First-principles data

Q: What does LAK give for Al4NP2Sb (No. 115)?
A: The formation energy from the elements is -0.50 eV/atom.

Task: estimate the DFT-r2SCAN result for Cs2HgPbS4 (No. 5).
Answer: formation energy from the elements -0.78 eV/atom

Q: What does OFR2 give for Ga3AsSb2 (No. 115)?
A: The computed band gap is 0.19 eV.

Q: What does r²SCAN+D3(BJ)-ATM give for HfGe2 (Cmcm) (-0.75% biaxial strain in the (001) plane)?
A: The electronic DOS in a window of about ±0.2 eV centered on the Fermi energy is 0.252 states/eV per atom, the energy relative to the unstrained structure is 1.400 meV atom⁻¹ and the average in-plane stress (σxx + σyy)/2 (tensile > 0) is -1.716 GPa.

Q: What does DFT-PBEsol give for NaAgCl6 (No. 148)?
A: The volume per atom is 24.0 A^3/atom.

Q: What does SevenNet-0 (machine-learned potential) give for MgSbAs (No. 24)?
A: The GH is 9.69 GPa, the Young's modulus (Voigt–Reuss–Hill average) is 26.51 GPa, the highest phonon frequency at q = 0 for the cell used in the calculation is 243.0 1/cm, the mixing energy relative to MgAs2 and MgSb2 in the I4122 structure is -19.32 meV atom⁻¹, the Hill-averaged Poisson ratio is 0.368 and the polycrystalline longitudinal elastic wave velocity vl is 3.249 km s⁻¹.

Q: What does DFT-r2SCAN give for barium metatantalate (No. 123)?
A: The volume per atom is 14.1 A^3/atom.

Task: estimate the DFT-PBEsol result for BaCa3Si8 (No. 155) (remark: without LO-TO splitting).
Answer: top zone-centre optical mode 447 1/cm

Task: estimate the PET-MAD-S 1.6 (machine-learned potential) result for YCu2Ga3 (No. 191).
Answer: lowest optical phonon frequency at Γ (imaginary shown as negative) 64.00 1/cm

Task: estimate the PET-OMAD-S (machine-learned potential) result for Mg2CdTe2Se (Cmc21).
Answer: transverse elastic wave velocity in the polycrystal 1.681 km s⁻¹ and θD from the mean sound velocity 178.8 K

Q: What does TASK give for NiO2F2 (No. 2) (remark: doubtful)?
A: The hole effective mass mh* harmonically averaged over directions is 4.685 m_e.

Task: estimate the DD-RSH-CAM result for Zn4OS3 (No. 31).
Answer: computed band gap 3.66 eV

Q: What does DFT-r2SCAN give for MgAg2SnSe4 (No. 82)?
A: The lowest optical phonon frequency at Γ (imaginary shown as negative) is 23.67 1/cm, the average lattice thermal conductivity at 300 K is 0.689 W m⁻¹ K⁻¹, the phonon thermal conductivity along the c-axis at 300 K is 0.673 W m⁻¹ K⁻¹ and the lattice thermal conductivity (κxx + κyy + κzz)/3 at 300 K with one isotope per element is 0.690 W m⁻¹ K⁻¹.

Q: What does DFT (LDA) give for Mg3CdS4 (No. 215)?
A: The highest phonon frequency at q = 0 for the cell used in the calculation is 351.9 1/cm.

Q: What does DFT-r2SCAN give for SrPtO3 (No. 74)?
A: The formation energy from the elements is -1.65 eV/atom.

As measured, BeO (P63mc) has a thermal conductivity of 240 W/(m K) (99.5% pure ceramic), a thermal conductivity of 370 W/(m K) (bromellite, in the basal plane) and a thermal conductivity of 2.5 W/(cm K) (approximate).
Task: estimate the DFT-r2SCAN result for wurtzite beryllium oxide (No. 186).
Answer: lowest optical phonon frequency at Γ (imaginary shown as negative) 338.3 1/cm, average lattice thermal conductivity at 300 K 353.9 W m⁻¹ K⁻¹, κL perpendicular to c at 300 K 356.1 W m⁻¹ K⁻¹, phonon thermal conductivity along the c-axis at 300 K 349.6 W m⁻¹ K⁻¹ and lattice thermal conductivity (κxx + κyy + κzz)/3 at 300 K with one isotope per element 362.1 W m⁻¹ K⁻¹

Q: What does DFT-HSE06 give for KMg3ZnPAs2 (No. 25)?
A: The computed band gap is 1.72 eV.

Task: estimate the DFT-r2SCAN result for HfAu4 (No. 87).
Answer: formation energy from the elements -0.42 eV/atom

Q: What does DFT-r2SCAN give for Al4AuCu (No. 97) (fixed Mg4AuCu cell) (remark: without LO-TO splitting)?
A: The top zone-centre optical mode is 203 1/cm.

Task: estimate the DFT (LDA) result for IrCuAl2 (No. 123).
Answer: electronic DOS in a window of about ±0.2 eV centered on the Fermi energy 0.265 states/eV per atom, Fermi-surface average of vF 7.050 10⁵ m/s, GH 84.71 GPa, Young's modulus (Voigt–Reuss–Hill average) 221.5 GPa, Hill-averaged Poisson ratio 0.307 and polycrystalline longitudinal elastic wave velocity vl 5.513 km s⁻¹

Q: What does DFT-PBEsol give for Mn2NiSi (P4/mmm)?
A: The lowest optical phonon frequency at Γ (imaginary shown as negative) is 169.6 1/cm.

Q: What does rMS-RPBEl give for Ti2IrAg (No. 123)?
A: The volume per atom is 15.9 A^3/atom.

Experiment gives Al0.75Ga0.25N (alloy, wurtzite, P63mc) a band gap of 5.25 eV (film, 300 K, deep-UV photoluminescence).
Q: What does RS-DDH give for GaAl3N4 (No. 215)?
A: The computed min. direct gap is 5.035 eV.

Task: estimate the MACE-MPA-0 (machine-learned potential) result for V6AlZn (No. 200) (remark: without LO-TO splitting).
Answer: top zone-centre optical mode 278 1/cm

Task: estimate the optB88-vdW result for Au2ZnSiS4 (No. 31) (-3.6% isotropic strain within the (001) plane).
Answer: computed min. direct gap 1.272 eV

Q: What does DFT-PBEsol give for La5Te (No. 123)?
A: The volume per atom is 33.4 A^3/atom.

Task: estimate the SevenNet-l3i5 (machine-learned potential) result for potassium hexafluororuthenate(V) (No. 148).
Answer: stiffness matrix element C44 8.91 GPa, Hill-averaged Poisson ratio 0.159, polycrystalline longitudinal elastic wave velocity vl 2.148 km s⁻¹, transverse elastic wave velocity in the polycrystal 1.368 km s⁻¹ and θD from the mean sound velocity 166.1 K

Task: estimate the DFT-HSE06 result for Zn2STe (No. 156) (uniaxial strain ∥ [11-20]: +1%).
Answer: cell length a 4.097 angstrom, cell length c 13.37 angstrom, D_calc 4.930 g/cc, mean NN distance 2.449 angstrom, minimum first-shell coordination distance d_min of Te 2.585 angstrom and longest Te–neighbour distance in the first coordination sphere 2.656 angstrom

Q: What does DFT-HSE06 give for molybdenum diarsenide (No. 205)?
A: The net magnetization is 0.74 μB per atom.

Q: What does DFT (LDA) give for Ag4AuSn (No. 5)?
A: The volume per atom is 17.1 A^3/atom.

Q: What does DFT-HSE06 give for In3AlNP3 (No. 8)?
A: The volume per atom is 21.1 A^3/atom.

Task: estimate the DFT-r2SCAN result for RbZnAuS2 (No. 67).
Answer: lowest optical phonon frequency at Γ (imaginary shown as negative) 39.42 1/cm